formula  symmetry  method  remark  calculated electronic band gap [eV]  experiment
BiInTe (bismuth indium telluride)  Pnma  hybrid DFT (HSE06)  -  1.0  -
Zr3TiO8  P1  r2SCANh  -  4.7  -
La3Cu4As4O2  I4/mmm  DFT (r2SCAN)  -  0.0  -
SiSe2  P-3m1  HSE06+D3  -  1.0  SiSe2 (phase not stated): band gap = 2.4 eV
CaLaMnSbO6  Pc  hybrid DFT (HSE06)  -  3.2  -
intermetallic Sc5Au3  P63/mcm  r2SCAN+rVV10  -  0.0  -
Cu2InAlSeS3  P1  TASK  -  1.6  -
TlBrF  Pm  hybrid DFT (HSE06)  -  2.7  -
half-Heusler LaPdBi  -  hybrid DFT (HSE06)  -  0.5  band gap = 0.05 eV (polycrystal, thermal activation of resistivity above room temperature)
Ba2MnTiO6 (barium manganese titanium oxide)  Fm-3m  r2SCAN+U  -  1.7  -
K2TeS3  P21/c  DFT (r2SCAN)  -  2.7  -
orthorhombic CaHfO3  Pnma  r2SCAN+rVV10  -  5.0  -
Zr3GeO8  P-43m  DD-r2SCANH with spin-orbit coupling  -  6.4  -
Cd3BeTe4  I-42m  hybrid DFT (HSE06)  -  2.0  -
La2ZnO4 (lanthanum zinc oxide)  Pnma  an optimally tuned hybrid with spin-orbit coupling  -  5.1  -
BaCa2Y6O12  P-6  hybrid DFT (HSE06)  -  4.6  -
AgZn2AlTe4 (silver zinc aluminum telluride)  I-42m  G0W0 with spin-orbit coupling  -  2.1  -
Sc2GeO5  C2/c  hybrid DFT (HSE06)  -  6.1  -
Ag2SiO3  Cmc21  DD-r2SCANH with spin-orbit coupling  -  2.5  -
SrGe2O3  Cmcm  r2SCAN+rVV10  -  2.4  -
AgTeO3  P21/m  DD-r2SCANH with spin-orbit coupling  -  3.3  -
RuTeSe  P213  hybrid DFT (HSE06)  -  1.2  -
Li2SnSe3  Cc  hybrid DFT (HSE06)  -  2.2  -
Hf2Al3C4 (hafnium aluminum carbide)  P63/mmc  DFT (r2SCAN)  -  0.0  -
Li2Ca3Zn2P4 (lithium calcium zinc phosphide)  P-3m1  r2SCAN+rVV10  -  1.0  -
Y3Rh2Si3 (yttrium rhodium silicide)  Cmcm  DFT (r2SCAN)  -  0.0  -
Ag3AsSe4  Pmn21  DD-RSH-CAM with spin-orbit coupling  -  1.1  -
BaThN2 (barium thorium nitride)  P63/mmc  hybrid DFT (HSE06)  -  1.2  -
stannite Cu2CdSiTe4  -  DD-RSH-CAM with spin-orbit coupling  -  1.2  -
GdScO3 (gadolinium scandium oxide)  Pnma  r2SCAN+rVV10  -  4.6  -
Sc5TiN6 (scandium titanium nitride)  C2/m  DFT (r2SCAN)  -  0.0  -
intermetallic Tb2CoGa8  P4/mmm  DFT (PBEsol)  4f levels left out  0.0  -